| Compound | Symmetry | System | Method | Remark | Result | experiment |
|---|---|---|---|---|---|---|
| rocksalt PbTe | Fm-3m, cubic | uniaxially strained by +2.4% along [001], zero transverse strain | GW (G₀W₀@PBE) | - | computed E_g^dir 1.064 eV | unstrained PbTe (rocksalt, Fm-3m): smallest direct gap 0.32 eV (300 K, direct) |
| InI | - | sheet | LDA | - | computed VBM–CBM gap 1.90 eV | - |
| NiFeMg6O8 | Fm-3m, cubic | - | PBE | not the ground state; doubtful | density of states within about 0.4 eV of the Fermi energy 0.491 states/eV per atom; spin polarization around the Fermi energy -57.41 % | - |
| Ge2ZrSiO6 | Amm2, orthorhombic | - | r2SCAN | - | mean atomic volume 12.7 A^3/atom | - |
| ordered Ga0.5Al0.5As | P3m1, trigonal | same cell size and shape as GaAlP2 | r²SCAN+D3(BJ) | - | orientationally averaged effective hole mass (harmonic average) 0.260 m0 | - |
| VTaS5 | I4mm, tetragonal | - | PET-MAD-S 1.6 (machine-learned potential) | - | frequency of the lowest Γ-point optical mode (negative values denote imaginary frequencies) -89.77 cm^-1 | - |
| La2ZnP2Te | P-6m2, hexagonal | - | optB88-vdW | - | enthalpy of formation -1.02 eV atom⁻¹ | - |
| AlB2-type MoB2 | - | - | r2SCAN | - | incompressibility 314 GPa | bulk modulus 317 GPa (powder, synchrotron XRD in a diamond anvil cell to 32.1 GPa) |